Calculated properties

Q: What does r2SCAN+rVV10 give for CoGeNS₂ (P3̄m1, trigonal)?
A: The atomic volume is 14 Å³ per atom.

Task: estimate the r2SCAN+U result for Ni2MnGeO6 (P1).
Answer: atomic volume 10 Å³ per atom

Q: What does r²SCAN give for Y7B (Pmma)?
A: The atomic volume is 30 Å³ per atom.

Task: estimate the r²SCAN result for WB₆ (tungsten boride) (C2/m, monoclinic).
Answer: atomic volume 8 Å³ per atom

Task: estimate the r²SCAN result for LiGaAl₃As₃Se₂ (Imm2, orthorhombic).
Answer: atomic volume 23 Å³ per atom

Q: What does r²SCAN give for FrRb₂As (francium rubidium arsenide) (Cmcm, orthorhombic)?
A: The atomic volume is 41 Å³ per atom.

Task: estimate the r²SCAN result for Sr2RuIO6 (R-3).
Answer: atomic volume 16 Å³ per atom

Q: What does r²SCAN give for Pd₂CuZn₃ intermetallic (P4/mmm, tetragonal) (no spin)?
A: The atomic volume is 13 Å³ per atom.

Task: estimate the r2SCAN+U result for CaMn3Tc4O12 (Im-3).
Answer: atomic volume 11 Å³ per atom

Q: What does r2SCAN+rVV10 give for ordered InAs₀.₈P₀.₂ (P2₁, monoclinic)?
A: The atomic volume is 28 Å³ per atom.

Q: What does r²SCAN give for BaZnSbTe4 (Pc)?
A: The atomic volume is 34 Å³ per atom.

Task: estimate the r2SCAN+U result for Mn₄Al₂B₄PoO₁₂ (I4̄2m, tetragonal).
Answer: atomic volume 12 Å³ per atom

Task: estimate the r²SCAN result for Fe₃SnSi (iron tin silicide) (P6̄m2, hexagonal).
Answer: atomic volume 14 Å³ per atom

Task: estimate the r²SCAN result for Gd₂ScGe₂ (gadolinium scandium germanide) (P4/mbm, tetragonal).
Answer: atomic volume 23 Å³ per atom

Q: What does r²SCAN give for calcite-type SrCO₃?
A: The atomic volume is 14 Å³ per atom.
When SrCO3 (Pnma) is measured, the volume is 12.95 Å³/atom (diffraction).

Q: What does r²SCAN give for NbVO₅ (niobium vanadium oxide) (Pnma, orthorhombic)?
A: The atomic volume is 15 Å³ per atom.

Q: What does r2SCAN+rVV10 give for BiAl₂Se₅ (bismuth aluminum selenide) (C2/m, monoclinic)?
A: The atomic volume is 27 Å³ per atom.

Task: estimate the r2SCAN+rVV10 result for Mo₂As₃ (molybdenum arsenide) (C2/m, monoclinic) (no spin).
Answer: atomic volume 18 Å³ per atom

Task: estimate the r2SCAN+U result for FrFe₂Cl₇ (francium iron chloride) (R3̄m, rhombohedral).
Answer: atomic volume 34 Å³ per atom

Q: What does r2SCAN+U give for SrErCuFeO₅ (P4mm, tetragonal)?
A: The atomic volume is 12 Å³ per atom.

Task: estimate the r²SCAN result for MnCoGe₂ (manganese cobalt germanide) (Pmmm, orthorhombic).
Answer: atomic volume 14 Å³ per atom

Q: What does r²SCAN give for NiGa₃O₃ (nickel gallium oxide) (P1, triclinic)?
A: The atomic volume is 11 Å³ per atom.

Task: estimate the r²SCAN result for Ti₂SiO₆ (P4₂/mnm, tetragonal).
Answer: atomic volume 9 Å³ per atom

Task: estimate the r²SCAN result for InN (P42/mnm).
Answer: atomic volume 16 Å³ per atom
Experiment gives InN (P63mc) a volume of 15.39 Å³/atom (diffraction).

Q: What does HSE06 give for CrMoO₃ (chromium molybdenum oxide) (R3̄, rhombohedral)?
A: The atomic volume is 10 Å³ per atom.

Task: estimate the r²SCAN result for BaSnMoO₆ (barium tin molybdenum oxide) (P1̄, triclinic).
Answer: atomic volume 15 Å³ per atom

Task: estimate the r2SCAN+rVV10 result for SnWSe5 (P1).
Answer: atomic volume 25 Å³ per atom

Q: What does r2SCAN+U+rVV10 give for Co₂HfSnO₆ (cobalt hafnium tin oxide) (Ibca, orthorhombic)?
A: The atomic volume is 12 Å³ per atom.

Q: What does r2SCAN+rVV10 give for AgCu₂AsO₄ (P1̄, triclinic)?
A: The atomic volume is 12 Å³ per atom.

Task: estimate the r2SCANh result for MgNi₂H₃ (magnesium nickel hydride) (Cmce, orthorhombic).
Answer: atomic volume 8 Å³ per atom

Task: estimate the r2SCAN+rVV10 result for TiRu₂O₇ (titanium ruthenium oxide) (P2₁/c, monoclinic).
Answer: atomic volume 10 Å³ per atom

Q: What does r²SCAN give for AlHf2O3 (Cmmm)?
A: The atomic volume is 15 Å³ per atom.